crystal & symmetry & functional & result & measured \\
\hline
CrVO4 & P43 & r2SCAN+U & V/N 10.0 A^3/atom & CrVO4 (Cmcm): volume = 11.38 Å³/atom (diffraction) \\
GdFeIr & #74 & GGA-PBE & formation energy per atom -0.52 eV per atom & - \\
BaLa$_{2}$PtO$_{5}$ & #127 & HSE06 & calculated E$_{g}$^dir 3.96 eV & - \\
Ge$_{2}$As$_{4}$Te$_{3}$ & #164 & r2SCAN+rVV10 & D$_{calc}$ 5.83 g/cm³; energy above the convex hull of competing phases 54 meV/atom; cohesive energy per atom 3.08 eV per atom; density of states at the Fermi energy 0.02 per eV per atom & - \\
α-SrTa$_{2}$O$_{6}$ & - & r²SCAN & formation energy per atom -3.30 eV per atom & - \\
Sr$_{6}$NiZn$_{3}$ & #12 & r²SCAN & calculated band gap 0.00 eV & - \\
KCo$_{3}$Te$_{3}$ & #12 & r2SCAN+rVV10 & V/N 26.1 A^3/atom & - \\
Pb$_{2}$MgWO$_{6}$ & #12 & HSE06 & calculated E$_{g}$^dir 3.63 eV & - \\
bismuthinite (Bi$_{2}$S$_{3}$) & - & GGA-PBE & V/N 26.6 A^3/atom & volume = 24.91 Å³/atom (diffraction) \\
HfFeSi & Pnma & GGA-PBE & formation energy per atom -0.76 eV per atom & - \\
NaMoO$_{2}$ & #12 & r²SCAN & maximum on-site magnetic moment 1.47 μ_B; net magnetization 0.00 T; min(E$_{non}$-FM) − E$_{FM}$ -52 meV per magnetic atom & - \\
alpha-FeF$_{3}$ & - & r2SCAN+U+rVV10 & net magnetization 0.00 Bohr magnetons per atom & - \\